When hafnium zirconium silicide (Hf2ZrSi2) (P4/mbm) is calculated with r2SCAN, the volume is 18.2 Å³ per atom. We ran r2SCAN+rVV10 on HgCd2Te2S (Cmc21) and found that its volume is 31.2 Å³ per atom. We ran r2SCAN on TbSe2 (terbium diselenide) (P4/nmm) and found that its volume is 23.0 Å³ per atom. When palladium niobium nitride (PdNb31N32) (Pm-3m) is calculated with r2SCAN, the volume is 10.8 Å³ per atom. When terbium boride (TbB) (Cmcm) is calculated with r2SCAN+D4, the volume is 18.3 Å³ per atom. When SnSe15O32 (Cm) is calculated with HSE06+D3, the volume is 14.2 Å³ per atom. We ran r2SCAN+rVV10 on C49 titanium disilicide (Cmcm) and found that its volume is 14.1 Å³ per atom. When TiSi2 (Fddd) is measured, the volume is 14.14 Å³/atom (diffraction). We ran r2SCAN on Ca2Pd7ZnP3 (I-4m2) and found that its volume is 16.7 Å³ per atom. When yttrium iron boride (YFeB2) (Pnma) is calculated with r2SCAN, the volume is 11.8 Å³ per atom. When intermetallic Ho8Cu8HgPb7 (Fmm2) is calculated with r2SCAN, the volume is 21.9 Å³ per atom. When cerium cobalt phosphide (Ce2Co12P7) (P-6) is calculated with r2SCAN, the volume is 12.1 Å³ per atom. When BaLu2O4 (Pnma) is calculated with HSE06, the volume is 14.9 Å³ per atom. We ran r2SCAN+rVV10 on vacancy-ordered double perovskite K2TiCl6 (Fm-3m) and found that its volume is 25.2 Å³ per atom. In the lab, it shows a volume of 26.08 Å³/atom (diffraction). We ran r2SCAN on Pu2Pt3 (Fdd2) and found that its volume is 20.8 Å³ per atom. We ran r2SCAN on PbBiO(AsO4) (C2/m) and found that its volume is 15.1 Å³ per atom. When hafnium selenide (Hf3Se4) (I4132) is calculated with r2SCAN+rVV10, the volume is 21.4 Å³ per atom. When ThAsS (P4/nmm) is calculated with r2SCAN, the volume is 22.6 Å³ per atom. We ran r2SCAN on Ta6Cr3Co3C2 (Imm2) and found that its volume is 13.2 Å³ per atom. When defect chalcopyrite zinc aluminum telluride is calculated with r2SCAN, the volume is 31.1 Å³ per atom. We ran r2SCAN on Ti3SiC2 (titanium silicocarbide) (P63/mmc) and found that its volume is 12.0 Å³ per atom. Experiment gives it a volume of 11.96 Å³/atom (diffraction). When Pb3O2I2 (Pnma) is calculated with r2SCAN, the volume is 29.9 Å³ per atom. As measured, it has a volume of 28.44 Å³/atom (diffraction). We ran r2SCAN on Zn3BeSe4 (I-42m) and found that its volume is 21.2 Å³ per atom. We ran r2SCAN+rVV10 on strontium rhodium antimonide (Sr3Rh2Sb2) (Pbcm) and found that its volume is 26.2 Å³ per atom. When silver bismuth oxide (AgBiO2) (P21/m) is calculated with optB86b-vdW, the volume is 17.9 Å³ per atom. We ran HSE06+D3 on sodium calcium aluminum antimonide (Na3Ca3AlSb4) (P63mc) and found that its volume is 28.0 Å³ per atom. When it is measured, the volume is 30.01 Å³/atom (200 K, diffraction). When cobalt tantalum sulfide (Co2Ta9S6) (P-62m) is calculated with r2SCAN, the volume is 17.8 Å³ per atom. When strontium palladium zirconium oxide (SrPdZr7O16) (P1) (ISPIN = 1) is calculated with r2SCAN0, the volume is 12.6 Å³ per atom. When intermetallic Sc4Mg3Cu (Im-3m) is calculated with r2SCAN, the volume is 21.4 Å³ per atom. We ran r2SCAN+rVV10 on In3AsSe6 (P-1) and found that its volume is 27.3 Å³ per atom. We ran r2SCAN+D4 on SbS (P-3m1) and found that its volume is 26.0 Å³ per atom. We ran r2SCAN on copper molybdenum oxide (Cu2MoO5) (C2/m) and found that its volume is 13.3 Å³ per atom. We ran r2SCAN+rVV10 on zinc tantalum nitride (Zn2TaN3) (Cmc21) and found that its volume is 12.5 Å³ per atom.